First-principles data

tetragonal MnCa2O4 in I4/mmm, No. 139 by hybrid DFT (HSE06) (remark: not the ground state) => calculated E_g 1.32 eV
monoclinic BaP3 in P21/c, No. 14 by SevenNet-0 (machine-learned potential) => formation energy per atom -0.71 eV/atom
triclinic C6H8N3O5Re in P-1, No. 2 by HSE06+D3(BJ) => formation energy per atom -0.56 eV/atom
cubic TiYBr6 in Fm-3m, No. 225 by PBEsol+SOC => average DOS within approximately ±0.2 eV of the Fermi level 0.697 states/eV per atom, largest single-site spin moment (m_max) 0.858 μB, magnitude of the largest atomic orbital magnetic moment 0.066 μB
α-Ta2C in P-3m1, No. 164 by DFT (r2SCAN) => n(589 nm) 3.567, n(193 nm) 2.119
CoSn2 in I4/mcm by DFT (r2SCAN) => atomic volume 18.0 Å³ per atom [lab value: volume 18.42 Å³/atom (diffraction)]
Zn2BeCd3Se6 in P3m1 by DFT (r2SCAN) => calculated minimum direct band gap 1.236 eV
tetragonal Mn5Sr5O13 in P4/m, No. 83 by PBEsol+DMFT (remark: not the ground state) => largest screened d-shell local moment in the paramagnetic phase 3.837 μB, max. instantaneous d moment 3.938 μB
tetragonal Ni2CrAlC in P4/mmm, No. 123 by PBEsol+DMFT => largest screened d-shell local moment in the paramagnetic phase 0.910 μB, max. instantaneous d moment 2.080 μB, quasiparticle mass enhancement 2.089
orthorhombic NiVSi in Pnma, No. 62, under biaxial strain of -3% in the (010) plane by rMS-RPBEl => average DOS within approximately ±0.4 eV of the Fermi level 0.765 states/eV per atom
CdMoF6 in R-3 by WC => largest single-site spin moment (m_max) 1.544 μB
chalcopyrite CuGaSe2 in I-42d, -0.8% biaxial strain in the (110) plane by WC (remark: doubtful: the gap is so narrow that the bands may be crossed or inverted) => calculated minimum direct band gap 0.091 eV [lab value: unstrained CuGaSe2 (chalcopyrite, I-42d): band gap 1.7 eV]
trigonal Ga2In4Te3Se3 in P3m1, No. 156 by mBEEF => calculated E_g 0.79 eV
cubic RhPbRbF6 in F-43m, No. 216 by hybrid DFT (HSE06) => calculated minimum direct band gap 4.049 eV
tetragonal NiMg7O8 in P4/mmm, No. 123 by PBEsol+DMFT => calculated E_g 5.33 eV
monoclinic H4MnO2Cl2 in C2/m, No. 12, +3% [001] uniaxial strain by DFT (r2SCAN) (remark: not the ground state; doubtful) => hole effective mass (harmonic mean over directions) 1.990 m0
MnCoNi6 in Pmm2, -0.75% uniaxial strain along [001] by MEAM (force field) => strain energy per atom 0.459 meV/atom, σ (uniaxial, tension positive) -1.765 GPa
tetragonal Al6Ni4RuIr in I4mm, No. 107 by DFT (r2SCAN) => C33 255.4 GPa, C44 137.7 GPa, Hill-averaged Poisson ratio 0.284, v_L (polycrystal) 6.484 km s⁻¹, speed of sound (shear waves, polycrystal) 3.562 km s⁻¹, θ_D^el 511.5 K
orthorhombic RhSrBaH5 in Imm2, No. 44, -1.2% [100] uniaxial strain by MS2 (remark: doubtful) => hole effective mass (harmonic mean over directions) 1.979 m0
hexagonal Al4CoU in P-62m, No. 189 by MACE-MPA-0 (machine-learned potential) => atomic volume 16.5 Å³ per atom [lab value: volume 16.61 Å³/atom (293 K, diffraction)]
HP-clinoenstatite MgSiO3, +3.6% shear deformation between [001] and [010] by TASK (remark: doubtful) => hole effective mass (harmonic mean over directions) 2.905 m0
rhombohedral GaIn6P7 in R3, No. 146 by DFT (r2SCAN) => lattice constant a 10.92 Å, c lattice constant 10.11 Å, density 4.655 g/cm^3, average nearest-neighbor distance 2.487 Å
B19 WIr in Pmma, +2.4% uniaxial strain along [001] by OFR2 (remark: doubtful) => average v_F 5.154 10⁵ m/s
monoclinic Mo2Y5O12 in C2/m, No. 12, +1.5% [100] uniaxial strain by DFT (r2SCAN) => atomic volume 13.3 Å³ per atom [lab value: unstrained Mo2Y5O12 (C2/m): volume 13.10 Å³/atom (diffraction)]